DFT results

| compound | symmetry | case | functional | remark | top zone-centre optical mode [cm^-1] | expt. |
|---|---|---|---|---|---|---|
| Al2 In3 P5 | I-4m2, no. 119 | - | r2SCAN | without LO-TO splitting | 430 | - |
| Br5 In3 Na2 | C2/m, no. 12 | - | MACE-MPA-0 (machine-learned potential) | without LO-TO splitting | 147 | - |
| Co1 Fe1 Ga1 V1 | F-43m, no. 216 | (001) in-plane biaxial strain of -0.8% | r2SCAN | without LO-TO splitting | 259 | - |
| F6 Fe1 Nb1 | Fm-3m, no. 225 | (001) in-plane biaxial strain of -0.5% | r2SCAN | doubtful: the run may have ended in a false, metastable or unconverged electronic or spin state; without LO-TO splitting | 569 | - |
| Ag5 Cu1 | Pmmm, no. 47 | - | HSE06 | without LO-TO splitting | 161 | - |
| F1 H3 K4 | I4/mmm, no. 139 | - | r2SCAN | without LO-TO splitting | 655 | - |
| B1 Hf1 S1 Ti1 | P-3m1, no. 164 | - | MACE-MPA-0 (machine-learned potential) | without LO-TO splitting | 488 | - |
| Ag1 Cu1 | Fd-3m, no. 227 | - | PBEsol | without LO-TO splitting | 261 | - |
| In1 O2 Rb1 | R3m, no. 160 | - | PET-OMAD-S+D3(BJ) (machine-learned potential) | without LO-TO splitting | 474 | - |
| zircon-type HfSiO4 | - | - | r2SCAN+D3(BJ) | without LO-TO splitting | 1034 | highest zone-centre phonon 1018 cm⁻¹ (Raman spectroscopy) |
| Mg2 S3 Te1 Zn2 | P3m1, no. 156 | - | r2SCAN | without LO-TO splitting | 402 | - |
| Pd1 Pt1 S8 Sn2 | P-1, no. 2 | (100) in-plane biaxial strain of +2.4% | HSE06+D3(BJ) | without LO-TO splitting | 353 | - |
| Ni1 O3 Sn1 | R-3, no. 148 | -1.5% strain applied along the [11-20] axis | PET-OMat-S (machine-learned potential) | without LO-TO splitting | 602 | - |
| As2 Ga5 In3 N6 | P3m1, no. 156 | - | r2SCAN | without LO-TO splitting | 760 | - |
| Ga2B4As3Sb3 | P3m1 | - | PBEsol | without LO-TO splitting | 644 | - |
| Ba1 Nb2 O6 Sr1 | Fm-3m, no. 225 | - | r2SCAN | without LO-TO splitting | 717 | - |
| Ag1 Na1 Te1 | Cmme, no. 67 | - | LDA | without LO-TO splitting | 211 | - |
| Hf3ZrO | Pm-3m | - | MACE-MPA-0 (machine-learned potential) | without LO-TO splitting | 348 | - |
| C1 Si6 Sn1 | P-42m, no. 111 | - | r2SCAN | without LO-TO splitting | 558 | - |
| O1 Pb2 Se1 | I-42d, no. 122 | - | PET-OMat-S (machine-learned potential) | doubtful: it relaxed to a cell whose proportions differ from the given one's by over 8%; without LO-TO splitting | 280 | - |
| WAl3 | Pm-3m | - | r2SCAN | without LO-TO splitting | 360 | - |
| As2 Ca1 Ge1 O8 | C2/m, no. 12 | - | r2SCAN | without LO-TO splitting | 946 | - |
| Ca1 Ga2 N4 Si1 | I-42m, no. 121 | - | r2SCAN | without LO-TO splitting | 830 | - |
| Ag1 Cu1 Ge2 N2 O2 | Pm, no. 6 | - | PBEsol | without LO-TO splitting | 865 | - |
| InB2P3 | P3m1 | - | r2SCAN | without LO-TO splitting | 818 | - |
| S2 Se2 Te1 Ti1 | P-1, no. 2 | (100) in-plane biaxial strain of +3.6% | r2SCAN+D3(BJ) | without LO-TO splitting | 312 | - |
| Pd2 Tl3 | P-3m1, no. 164 | - | HSE12s | without LO-TO splitting | 137 | - |
| Ba1 Ga3 Mg1 | I-4m2, no. 119 | - | PET-MAD-S 1.6 (machine-learned potential) | without LO-TO splitting | 229 | - |
| Al4 P4 S1 Zn1 | R3m, no. 160 | lattice fixed to that of ZnGa4P4S | r2SCAN | without LO-TO splitting | 488 | - |
| Hg1 Mg3 Se3 Te1 | P3m1, no. 156 | (11-20) in-plane biaxial strain of +2.4% | HSE06 | without LO-TO splitting | 287 | - |
| foordite SnNb2O6 | - | (001) in-plane biaxial strain of -3% | r2SCAN | without LO-TO splitting | 912 | - |
| Fe1 Na1 S3 | R-3, no. 148 | (0001) in-plane biaxial strain of -1% | PET-MAD-S 1.6 (machine-learned potential) | doubtful: it relaxed to a cell whose proportions differ from the given one's by over 8%; without LO-TO splitting | 410 | - |